Calculated properties

1. tetragonal CoNiCu [I4mm, tetragonal], uniaxial strain ∥ [110]: +0.5%: PET-OMat-S (machine-learned potential) energy relative to the unstrained cell 0.112 meV/atom, uniaxial stress, positive in tension 0.634 GPa
2. LiNbO3 [C2/m]: r2SCAN+rVV10 volume 11.8 Å³/atom; vs measured: LiNbO3 (R3c): volume = 10.55 Å³/atom (diffraction)
3. hexagonal Ta$_2$NbP$_3$ [P-6, hexagonal]: PET-OMat-S (machine-learned potential) shear modulus (Hill average) 36.54 GPa, Young's modulus (Hill average) 101.7 GPa, elastic constant C11 180.2 GPa, elastic constant C12 153.8 GPa, elastic constant C13 116.0 GPa, elastic constant C33 275.5 GPa
4. trigonal InNO$_4$ [P3$_2$21, trigonal], uniaxial strain ∥ [11-20]: -1%: SevenNet-0 (machine-learned potential) energy relative to the unstrained cell 0.095 meV/atom, uniaxial stress, positive in tension -0.264 GPa
5. Cu6FeGeS8 [F-43m], -2.4% biaxial strain in the (001) plane, other dimensions held: GGA-PBEsol (remark: doubtful) energy relative to the unstrained cell 13.14 meV/atom
6. trigonal ordered In$_{0.5}$Ga$_{0.5}$P [P3m1, trigonal], -4.5% isotropic strain within the (0001) plane: PBE0 computed band gap 2.20 eV; vs measured: In0.5Ga0.5P (phase not stated): band gap = 1.83 eV (p-type layer in tandem cell)
7. tetragonal HfTiCoSi$_2$ [I-4m2, tetragonal]: PET-OMat-S (machine-learned potential) (remark: without LO-TO splitting) top optical phonon 507 cm-1
8. hexagonal TaNb$_5$N$_6$ [P-62m, hexagonal], under biaxial strain of +1.6% in the (0001) plane, other dimensions fixed: DFT-LDA density of states within about 0.4 eV of the Fermi level 0.228 states/eV per atom, energy relative to the unstrained cell 13.69 meV/atom, mean in-plane stress, positive in tension 12.97 GPa